- orthorhombic Al4BaCaGa4 (Cmmm): PBE mean distance from Ga to its 4 nearest neighbours 2.652 Å
- (100) orthorhombic AuGe2Ru surface (Pmn2_1), 3.7-Å-thick slab: PBEsol density of states within about 0.2 eV of the Fermi level 0.855 states/eV per atom
- sperrylite (As2Pt): r2SCAN volume 18 Å³ per atom; vs lab value: volume 17.70 Å³/atom (diffraction)
- (001) C11b CuHf2 surface, 11.0-Å-thick slab: r2SCAN density of states within about 0.2 eV of the Fermi level 1.646 states/eV per atom
- β-Si3N4 (P63/m), (0001) surface, 5.9 Å film: PBE ionization energy 6.2 eV
- In2Ga2Se3Te (P3m1), Bi substituting for Te, 1 in 4: HSE03 theoretical widest gap near the Fermi level 0.395 eV, theoretical gap between filled and empty levels 0.000 eV
- Ruddlesden–Popper Li2Nb2O7Sr (Cmcm), neutral oxygen vacancy (site 2 of 4), 24-site supercell: PBE (remark: doubtful: the moment doesn't fit the electron count, so bands are partly filled on this k-mesh) net spin moment of the cell 1.58 μB, largest spin moment on one atom 0.172 μB
- (11-20) rhombohedral Cu6Zn surface (R-3m), 6.4-Å-thick slab: PET-MAD-S 1.6 (machine-learned potential) surface energy 1.7 J/m²